When SnBaO2S (space group P4/mmm, no. 123) (at 10 GPa) is calculated with LDA, the N(E_F) is 0.044 states/eV per atom.
When Na2H3CO4F (space group P2_1/m, no. 11) (+1% biaxial strain in the (010) plane) is calculated with r2SCAN (remark: doubtful), the harmonic mean of the directional hole effective masses is 6.091 m_0.
When PbFe2O4 (space group Ama2) is calculated with PBE (remark: not the ground state), the largest on-site spin moment is 3.948 μB.
We ran Tersoff (force field) on SiC (space group Amm2, no. 38) (+1% biaxial strain in the (001) plane) and found that its mean atomic volume is 10.9 Å^3/atom. When unstrained SiC (R3m) is measured, the volume is 10.34 Å³/atom (diffraction).
When TiHfSr2O6 (space group P4/mmm, no. 123) (+1% uniaxial strain along [100]) is calculated with r2SCAN, the mean atomic volume is 13.0 Å^3/atom.
We ran LDA on ZnTe (space group F-43m, no. 216) (+2% biaxial strain in the (001) plane, other dimensions held) and found that its theoretical band gap is 0.62 eV. Experiment gives unstrained ZnTe (F-43m) a band gap of 2.26 eV (298 K).
When ordered Mg0.5Zn0.5O (space group Pmc2_1, no. 26) (+3% uniaxial strain along [100]) is calculated with AM05, the mean atomic volume is 12.1 Å^3/atom.
We ran PBEsol on Cd3Zn5 (space group Pmm2) (at 3 GPa) and found that its longest center-to-vertex distance in the Cd coordination polyhedron is 2.956 Å and its dilatation ΔV/V is -3.722 %.
We ran PBEsol on MoNb3O6 (space group R3, no. 146) (+1% biaxial strain in the (0001) plane) and found that its mean atomic volume is 11.2 Å^3/atom.
We ran HSE06 on a two-dimensional crystal of GeSe and found that its EA is 3.37 eV.
We ran rev-vdW-DF2 on ReMoSe4 (space group P-6m2, no. 187) (on the lattice of MoReS4) and found that its electronic density of states near the Fermi level (within about 0.2 eV) is 0.462 states/eV per atom.
We ran PBEsol on Pd3Zn3Al2 (space group Pmm2) and found that its N(E_F) is 0.296 states/eV per atom.
When double perovskite MoCaBa2O6 (-1.5% biaxial strain in the (001) plane) is calculated with PBE (remark: without LO-TO splitting), the highest phonon wavenumber at q = 0 (without LO–TO splitting) is 798 cm^-1. Measurements on unstrained MoCaBa2O6 (Fm-3m) find a highest zone-centre phonon of 802 cm⁻¹ (powder, Raman).
When CrFeLuO4 (space group R3m, no. 160) is calculated with PBE, the mean atomic volume is 12.3 Å^3/atom.
When a two-dimensional crystal of ZrWS4 is calculated with PBEsol, the vacuum work function is 6.09 eV.
When B1 TiC is calculated with LDA, the Hill-averaged Poisson ratio is 0.219, the isotropic aggregate V_P is 10.34 km s⁻¹, the isotropic aggregate V_S is 6.199 km s⁻¹ and the θ_D from the mean sound velocity is 957.4 K. Experimentally, TiC (Fm-3m) has a Poisson's ratio of 0.19 (ceramic, 298 K, hot-pressed, pulse echo overlap), a longitudinal speed of sound of 10.03 km/s (298 K), a transverse speed of sound of 6.1 km/s (ceramic, 96% dense, pulse-echo ultrasonic) and a Debye temperature of 841 K.